formula	space group	system	lab value	theory	remark	result
trigonal Te	P3121	-0.5% biaxial strain in the (10-10) plane	unstrained Te (P3121): band gap = 0.33 eV (0 K)	LDA (VWN)	-	calculated energy gap 0.0 eV
Ta3NbS7Se	P3m1, trigonal	biaxially strained by -3% in the (0001) plane	-	r2SCAN+SOC	doubtful	DOS within ~0.4 eV of E_F 0.596 states/eV per atom
ordered AlSe0.5S0.5	-	two-dimensional crystal	-	DFT (PBEsol)	-	electron affinity χ 4.1 eV
MgCd2Zn3O6	Cm, monoclinic	biaxially strained by +1.2% in the (100) plane	-	DFT (PBEsol)	-	calculated energy gap 0.5 eV
RbLiTa2O6	R32, rhombohedral	-	-	DFT (PBEsol)	-	mean atomic volume 12 A^3/atom
SnC	R-3m	-	-	DFT (r2SCAN)	-	DOS within ~0.2 eV of E_F 0.114 states/eV per atom
Mg2SnGeN4	Pc, monoclinic	biaxially strained by +0.75% in the (100) plane	-	PBEsol+D3	-	calculated minimum direct band gap 1.619 eV
InAlP2	P-4m2	+1.6% biaxial strain in the (001) plane, other dimensions held	-	DFT (r2SCAN)	-	wavenumber of the lowest-lying optical phonon at the Brillouin zone centre (negative if imaginary) 111.3 cm^-1
GeScSbSe4	I-4m2, tetragonal	-	-	MACE-MPA-0 (machine-learned potential)	without LO-TO splitting	maximum zone-center phonon frequency (no LO-TO splitting) 169 cm^-1
Ga5InN6	P3m1, trigonal	biaxially strained by +0.5% in the (0001) plane	-	GFN1-xTB (tight binding)	-	strain energy 0.408 meV atom⁻¹; average in-plane normal stress (+ tensile, − compressive) 0.958 GPa
orthorhombic perovskite strontium zirconate	Pnma, orthorhombic	uniaxial strain ε = +0.75% along [010]	-	DFT (PBEsol)	-	d_max from Zr to its first coordination shell 2.104 Å; mean transverse strain ε_trans -0.190 %
TaOTe	Pmn21, orthorhombic	-	-	RPBE	-	calculated energy gap 0.0 eV
iron palladium	P63/mmc, hexagonal	+2% biaxial strain parallel to (0001), zero out-of-plane strain	-	DFT (PBEsol)	doubtful	strain energy 13.66 meV atom⁻¹
SnOHCl	Pmm2	-	-	DFT (LDA)	doubtful: it includes the strain energy of another functional's geometry	formation energy from the elements -1.2 eV per atom
CuAu-ordered GaP0.5As0.5	P-4m2, tetragonal	-	GaP0.5As0.5 (alloy, F-43m): band gap = 2.05 eV	RPBE+D3+SOC	-	calculated energy gap 1.0 eV
CdMn3Se4	P3m1, trigonal	+2.4% biaxial strain parallel to (0001), zero out-of-plane strain	-	DFT (PBE)	-	nearest-neighbor distance averaged over all atoms 2.608 Å; shortest center-to-vertex distance in the Se coordination polyhedron 2.578 Å; d_max from Se to its first coordination shell 2.720 Å
manganese sulfide	R-3m, rhombohedral	uniaxial strain ε = -0.8% along [0001]	unstrained MnS (F-43m): volume = 21.95 Å³/atom (diffraction)	PBE+rVV10L+U	-	mean atomic volume 18 A^3/atom
orthorhombic perovskite barium titanate	-	-	volume = 12.87 Å³/atom (diffraction)	SevenNet-l3i5 (machine-learned potential)	-	mean atomic volume 14 A^3/atom
CaCO3	Pnma	+1.6% biaxial strain in the (001) plane, other dimensions held	-	r2SCAN+D3(BJ)	doubtful	harmonic average of the effective mass of holes over crystal directions 2.954 m₀
WMoSe3Te	P3m1, trigonal	-	-	optB88-vdW	-	mean atomic volume 23 A^3/atom
HfSSe	P3m1, trigonal	biaxially strained by +0.5% in the (0001) plane	-	GW (G0W0 from PBE)	-	calculated minimum direct band gap 2.445 eV
GeSb2Se2Te2	-	two-dimensional crystal	-	PBE+rVV10L	doubtful	electron affinity χ 5.0 eV
ordered GaP0.8As0.2	Imm2, orthorhombic	-	-	DFT (PBE)	-	density ρ 4.251 g/cm³; nearest-neighbor distance averaged over all atoms 2.391 Å; cell parameter a 3.928 Å; lattice parameter b 19.63 Å; unit cell dimension c 5.547 Å; average distance from the Ga site to its 4 nearest neighbors 2.404 Å
ordered Ga0.75Al0.25N	Cm, monoclinic	biaxially strained by +2% in the (001) plane	-	DFT (PBE)	-	strain energy 8.588 meV atom⁻¹; average in-plane normal stress (+ tensile, − compressive) 5.963 GPa
sodium nickel oxide	Cmcm, orthorhombic	magnetic moments reversed on every other (110) plane	NaNiO2 (monoclinic Jahn-Teller distorted layered structure, C2/m): ordered moment = 1 μB (powder, for Ni, neutron diffraction)	DFT (LDA)	-	maximum local spin moment 0.663 μB
ordered Hg0.8Zn0.2S	R3m, rhombohedral	-	-	Stillinger-Weber (force field)	-	bulk modulus 77 GPa
ordered SnS1.5Se0.5	P3m1, trigonal	at a pressure of 1.5 GPa	-	PBE+D3(BJ)	-	calculated energy gap 0.6 eV
Al2B4N5As	Cm	-	-	DFT (LDA)	doubtful: the cells may differ in a second way, such as a distortion that only some of them made, so their differences needn't come from the stated change	formation energy from the elements -0.9 eV per atom
Sr2SbVO6	P4/mmm	-	-	DFT (PBEsol)	-	mean atomic volume 13 A^3/atom
ordered Sn0.25Ge1.75Pb	Cm, monoclinic	-	-	PET-MAD-S 1.6 (machine-learned potential)	without LO-TO splitting	maximum zone-center phonon frequency (no LO-TO splitting) 233 cm^-1
spinel cadmium thioaluminate	-	-	CdAl2S4 (I-4): band gap = 3.94 eV (single crystal, 85 K, transmittance and reflectance)	PBE0@PBE	-	calculated energy gap 4.2 eV
AgCl	Pm-3m	-	AgCl (Fm-3m): volume = 21.33 Å³/atom (diffraction)	MACE-MPA-0 (machine-learned potential)	-	mean atomic volume 20 A^3/atom